Ti3Fe4Ge (No. 229) by r²SCAN => shear modulus 131 GPa, Young's modulus 327 GPa
Hf3GeC2 (No. 194) by the RPA on formation and cohesion (on r2SCAN's orbitals) => formation energy by the RPA -0.95 eV per atom, cohesive energy by the RPA 7.13 eV per atom
SrNi2As2 (No. 139) by r²SCAN => magnetic moment 0.00 μB/atom
Cu3MnCr4O12 (100) surface (No. 204) by r²SCAN => surface energy 1.36 J/m2
Zr4TaWTc4C5 (No. 99) by r²SCAN => bulk modulus 267 GPa
RbZnSb (No. 187) by G₀W₀@r2SCAN (with r2SCAN's spin-orbit coupling added) => computed least direct gap by G0W0 with spin-orbit coupling 1.27 eV, computed excess of the least direct gap over the band gap by G0W0 with spin-orbit coupling 0.18 eV
tellurium-I by r2SCAN+rVV10 => magnetic moment 0.00 μB/atom
NaLiMg2P2 (No. 216) by r2SCANh => computed band gap 2.44 eV
bonattite (CuSO4·3H2O) by r²SCAN => volume 8.8 Å³/atom [observed: volume = 8.83 Å³/atom (100 K, diffraction)]
tellurium disulfide (TeS2) (No. 40) by HSE => computed band gap 2.26 eV
Nb12Mn3Ru (No. 221) by r²SCAN => largest atomic moment 3.02 μB, magnetisation 0.05 T, size of the spin polarisation at Fermi level 6 %, lead of parallel spins over the best other order -64 meV per magnetic atom
Mg2CoRh5B2 (No. 127), double counting: fixed, bands: r2scan, kelvin: 600 by r2SCAN+DMFT at 600 K with a fixed double counting => magnetic ions' share of the states at the poorer edge of the gap by DMFT, taken as 0 if there is no gap or a wide band sets it 0.00 %
BiFe10O16 (No. 12) by r2SCAN+U => magnetic moment 1.07 μB/atom
TlMg2OsO6 (P-31c) by HSE => computed least direct gap 2.25 eV, density 7.51 g/cm³
NbO(SeO3)F (No. 14) by r2SCAN+rVV10 => density 4.19 g/cm³, energy above competing phases 0 meV/atom, cohesive energy 5.21 eV/atom
PaNiAg4 (Pmmn) by r²SCAN => formation energy -0.07 eV/atom